Simulation summary

Zr2Ni [I4/mcm] was studied in GGA-PBEsol, where its out-of-plane (c-axis) ρλ product equals 12.64 10⁻¹⁶ Ω m².
Within optB88-vdW, CsIn [Fd-3m] is found to have a Fermi-surface average of vF of 3.291 10⁵ m/s.
YScGaN3 [P3m1] (ε_biax = -1.5% in the (0001) plane) was studied in LDA, where its me* equals 0.34 m_e.
half-Heusler TiIrSb was studied in LDA, where its bulk modulus B equals 182 GPa.
In the lab, Cu (Fm-3m) shows a density of 8.93 g/cm³ (cubic, 298 K) and a = 3.61 Å (cubic). Within GGA-PBEsol, fcc copper is found to have a ρ of 9.371 g/cm3, a mean nearest-neighbour (NN) spacing of 2.516 Å, a cell length a of 3.558 Å and a mean distance between the copper site and the 12 closest atoms of 2.516 Å.
Zn3Ga2 [R-3m] was studied in optB86b-vdW, where its DOS near EF (about ±0.2 eV) equals 0.356 states/eV per atom.
Within GGA-PBEsol, CaSn2Sb2 [P-3m1] is found to have a ΔEf of -0.26 eV per atom.
Within GGA-PBEsol, TaW7 [Im-3m] is found to have an average volume per atom of 15.9 Å3/atom.
Within GGA-PBE, BeCdZnTe3 [P3m1] (remark: without LO-TO splitting) is found to have an ω_max(Γ) of 455 cm-1.
Within GGA-PBE, Ti2CS MAX phase (remark: doubtful: it includes the strain energy of another functional's geometry) is found to have a ΔEf of -1.30 eV per atom.
SnZnS2 [P-4m2] was studied in r²SCAN, where its ΔEf equals -0.45 eV per atom.
Within LDA, Ba3CdF8 [Pm-3m] is found to have a VRH shear modulus G of 26.46 GPa, a VRH-averaged elastic modulus E of 71.66 GPa, a highest Γ-point phonon frequency of the simulation cell of 349.4 cm-1, a Voigt-Reuss-Hill Poisson ratio ν_VRH of 0.354, a vL (polycrystal) of 4.608 km s⁻¹ and a transverse elastic wave velocity in the polycrystal of 2.191 km s⁻¹.
Within r²SCAN, Hf3MoN4 [P-6m2] is found to have a theoretical bandgap energy of 0.00 eV.
Within GGA-PBEsol, zinc-blende SnC [F-43m] is found to have an average volume per atom of 15.9 Å3/atom.
brucite MgH2O2 (ε_biax = +1% in the (0001) plane) was studied in PBE+D3(BJ), where its theoretical direct band gap equals 4.508 eV.
In the lab, BaS (Fm-3m) at ambient pressure shows a density of 4.36 g/cm³. In the lab, BaS (rock-salt, Fm-3m) at ambient pressure shows a = 6.387 Å. rock-salt barium sulfide [Fm-3m] (at 0.5 gigapascals) was studied in GGA-PBEsol, where its cell length a equals 6.309 Å, its ρ equals 4.480 g/cm3, its mean nearest-neighbour (NN) spacing equals 3.155 Å, its shortest Ba–X distance (X in the first shell) equals 3.155 Å, its longest Ba–neighbour distance in the first coordination sphere equals 3.155 Å and its change in cell volume equals -1.038 %.
ordered Ti0.5Zr0.5C [I41/amd] was studied in PET-MAD-S 1.6 (machine-learned potential), where its average volume per atom equals 11.8 Å3/atom.
ordered Ga0.25Al0.75N [R-3m] was studied in GGA-PBEsol, where its average volume per atom equals 8.6 Å3/atom.
Within GGA-PBE, Na4H3I [Pm-3m] is found to have an average high-frequency dielectric constant of 3.230, a directionally averaged long-wavelength refractive index of 1.797 and an optical birefringence (extraordinary minus ordinary) of 0.000.
half-Heusler YNiSb (+3% axial strain along [001] at fixed cross-section) was studied in LDA, where its theoretical direct band gap equals 1.199 eV.
Experimentally, NaPb3 (Pm-3m) has a volume of 29.13 Å³/atom (diffraction). Within GGA-PBEsol, L12 NaPb3 is found to have an average volume per atom of 28.5 Å3/atom.
When Au (Fm-3m) at ambient pressure is measured, the Poisson's ratio is 0.42 (hard drawn) and the transverse speed of sound is 1.2 km/s (approximate). When Au (fcc, Fm-3m) at ambient pressure is measured, the C44 is 41.95 GPa (single crystal, 300 K), the longitudinal speed of sound is 3280 m/s (293 K) and the Debye temperature is 170 K (298 K). Within GGA-PBEsol, face-centered cubic gold (at 1.5 gigapascals) is found to have an elastic constant C44 of 39.16 GPa, a Voigt-Reuss-Hill Poisson ratio ν_VRH of 0.432, a vL (polycrystal) of 3.366 km s⁻¹, a transverse elastic wave velocity in the polycrystal of 1.161 km s⁻¹ and a Debye temperature (elastic) of 153.3 K.
ScAg2 [I4/mmm] was studied in GGA-PBE, where its DOS near EF (about ±0.2 eV) equals 0.422 states/eV per atom and its Fermi-surface average of vF equals 4.974 10⁵ m/s.
As measured, In0.5Ga0.5N (alloy, wurtzite, P63mc) has a band gap of 1.75 eV (film, 295 K, optical absorption). Within GLLB-SC, ordered In0.5Ga0.5N [P-4m2] (uniaxial [001] strain of +1.2%) is found to have a theoretical bandgap energy of 1.05 eV.